orthorhombic FeCoB2 (Amm2), (010) facet, d_slab = 8.6 Å | DFT-PBE | surface energy: 3.18 J/m2
orthorhombic CaHfSi2 (Amm2), (010) facet, d_slab = 8.0 Å | MACE-MPA-0 (machine-learned potential) | surface energy: 1.36 J/m2
monoclinic HfZrGe2O8 (P2) | DFT-PBE | volume: 12.7 Å³/atom
Cr3Si-type Mo3Os, neutral oxygen in an interstitial position, supercell size: 32 atoms | r2SCAN+D3(BJ)-ATM | density of states within about 0.4 eV of the Fermi level: 0.842 states/eV per atom
monoclinic GaAlAs2 (Cm), (010) facet, d_slab = 4.0 Å | DFT (LDA) (remark: doubtful: it includes the strain energy of another functional's geometry) | surface energy: 0.71 J/m2
2H-tantalum disulphide (P6_3/mmc), two-dimensional (2D) nanosheet, 3 layers thick | PBE+D3(BJ) | work function: 5.98 eV [expt.: TaS2 (P63/mmc): work function = 5.6 eV]
orthorhombic Ca2GaSn (Amm2), neutral gallium-site vacancy, supercell size: 28 atoms | DFT-PBE | density of states within about 0.4 eV of the Fermi level: 0.435 states/eV per atom
BiSb3Se4Te2 (Pm) | PET-MAD-S 1.6+D3(BJ) (machine-learned potential) | formation energy: -0.25 eV/atom
orthorhombic LiNb2O5 (Pmmn), (010) facet, d_slab = 18.2 Å | MACE-MPA-0 (machine-learned potential) | surface energy: 0.63 J/m2
BiTeI (bismuth tellurium iodide), two-dimensional (2D) nanosheet, at an in-plane biaxial strain of +0.75% | RPBE (remark: doubtful) | ionization potential: 5.61 eV
HfTiO4 (P21), (100) surface, 9.9 Å film | PBE+U | electron affinity: 4.54 eV
WMoSeS2Te, sheet | DFT-PBEsol | energy of mixing from WMoS3Te and WMoSe3Te as such sheets: 15.44 meV/atom
Ba2AgSb (Fm-3m) | revPBE+D3(BJ) (remark: doubtful: it includes the strain energy of another functional's geometry) | formation energy: -0.66 eV/atom
SnBiSbTe4 (R3m) | rev-vdW-DF2 | volume: 33.3 Å³/atom
trigonal In2GaS4 (P3m1), two-dimensional (2D) nanosheet, 2 layers thick | r2SCAN+D4 (remark: doubtful) | work function: 4.03 eV
delafossite silver indium oxide, magnesium on the silver site, 1-in-7 replacement | PBE+D3(BJ) (remark: doubtful: it includes the strain energy of another functional's geometry) | substitution energy: -2.49 eV